Computed values

TaSbRh6 (space group P4/mmm, #123), -1.2% uniaxial strain along [110] by HSE06 -> volume 14.5 Å³/atom
Ge9Sn (space group I-4, #82), -0.8% biaxial strain in the (001) plane by optPBE-vdW -> volume 25.0 Å³/atom
V5Ge3 (space group P6_3/mcm, #193), -1% uniaxial strain along [1-100] by PET-OMat-S (machine-learned potential) -> volume 14.1 Å³/atom; vs experiment: unstrained V5Ge3 (P63/mcm): volume = 14.23 Å³/atom (diffraction)
HfScCu2Si2 (space group P2_1/m, #11), +2.4% biaxial strain in the (100) plane by r²SCAN -> volume 15.8 Å³/atom